Task: estimate the MACE-MPA-0 (machine-learned potential) result for RhFeBaO6 [P312] (P = 4.5 GPa).
Answer: mean atomic volume 14.4 Å³ per atom

Q: What does DFT-PBEsol give for Al3Cu8CoTi4 [P4/mmm]?
A: The mean atomic volume is 13.1 Å³ per atom.

Q: What does DFT (r2SCAN) give for In2ZnGeO6 [R3]?
A: The mean atomic volume is 11.2 Å³ per atom.

Q: What does DFT-PBEsol give for Zn2Ni2SrBaGe4 [C222] (P = 8 GPa)?
A: The mean atomic volume is 17.3 Å³ per atom.

Q: What does DFT (r2SCAN) give for Ni2Sr2CP2 [C2/m]?
A: The mean atomic volume is 17.9 Å³ per atom.

Q: What does DFT (LDA) give for ScTa2Mg2 [I4/mmm]?
A: The mean atomic volume is 18.8 Å³ per atom.

Q: What does DFT (r2SCAN) give for Ni2Se3 [R-3]?
A: The mean atomic volume is 17.4 Å³ per atom.

Task: estimate the MACE-MPA-0 (machine-learned potential) result for TlAl7Ir2Ba2 [P2/m].
Answer: mean atomic volume 22.9 Å³ per atom

Task: estimate the DFT (r2SCAN) result for Al5Ti4Pt [P4/m].
Answer: mean atomic volume 15.8 Å³ per atom

Measurements on ZrUCsTe5 (Pmma) find a volume of 34.21 Å³/atom (153 K, diffraction).
Task: estimate the SevenNet-l3i5 (machine-learned potential) result for ZrUCsTe5 [Pmma].
Answer: mean atomic volume 36.5 Å³ per atom

Task: estimate the hybrid DFT (HSE06) result for ilmenite CdSnO3 [R-3].
Answer: mean atomic volume 13.1 Å³ per atom

Q: What does DFT-PBEsol give for NiAg2In3 [P3m1]?
A: The mean atomic volume is 19.1 Å³ per atom.